Computed values

## aluminum nitride in P6̄m2, No. 187
PBEsol results
volumetric mass density: 3.856 g/cc
mean nearest-neighbour (NN) spacing: 2.072 Å
unit-cell parameter a: 2.817 Å
cell parameter along the c axis: 2.568 Å
shortest interatomic distance involving Al: 2.072 Å
experimental value: AlN (point group 6mm, P63mc): density = 3.26 g/cm³

## Heusler LiAg₂In in Fm3̄m, No. 225
PBEsol results
volumetric mass density: 8.140 g/cc
mean nearest-neighbour (NN) spacing: 2.817 Å
unit-cell parameter a: 6.506 Å
average In-site bond length (8 nearest neighbors): 2.817 Å
experimental value: a = 6.57 Å (290 K, X-ray powder diffraction)

## MnRh2Ti in Fm-3m
PBEsol results
volumetric mass density: 9.203 g/cc
mean nearest-neighbour (NN) spacing: 2.625 Å
unit-cell parameter a: 6.062 Å
average Ti-site bond length (8 nearest neighbors): 2.625 Å

## Ti₅SiN₈ in F4̄3m, No. 216
r²SCAN results
volumetric mass density: 4.324 g/cc
mean nearest-neighbour (NN) spacing: 1.907 Å
unit-cell parameter a: 8.354 Å
avg. 1NN shell distance (Ti site): 2.040 Å

## Ta2S5 in Pbam
PBE results
volumetric mass density: 4.520 g/cc
mean nearest-neighbour (NN) spacing: 2.305 Å
unit-cell parameter a: 6.178 Å
lattice parameter b: 15.45 Å
cell parameter along the c axis: 4.021 Å
shortest interatomic distance involving Ta: 2.264 Å

## WCu in P4/nmm, No. 129
PBEsol results
volumetric mass density: 14.81 g/cc
mean nearest-neighbour (NN) spacing: 2.570 Å
unit-cell parameter a: 3.177 Å
cell parameter along the c axis: 5.495 Å
shortest interatomic distance involving W: 2.624 Å

## SrPd2AsP in I4mm
r²SCAN results
volumetric mass density: 7.191 g/cc
mean nearest-neighbour (NN) spacing: 2.598 Å
unit-cell parameter a: 4.317 Å
cell parameter along the c axis: 10.07 Å
average P-site bond length (5 nearest neighbors): 2.451 Å

## HfZrV2Si4 in Pmm2
r²SCAN results
volumetric mass density: 6.430 g/cc
mean nearest-neighbour (NN) spacing: 2.531 Å
unit-cell parameter a: 3.551 Å
lattice parameter b: 7.317 Å
cell parameter along the c axis: 4.810 Å
average V-site bond length (10 nearest neighbors): 2.692 Å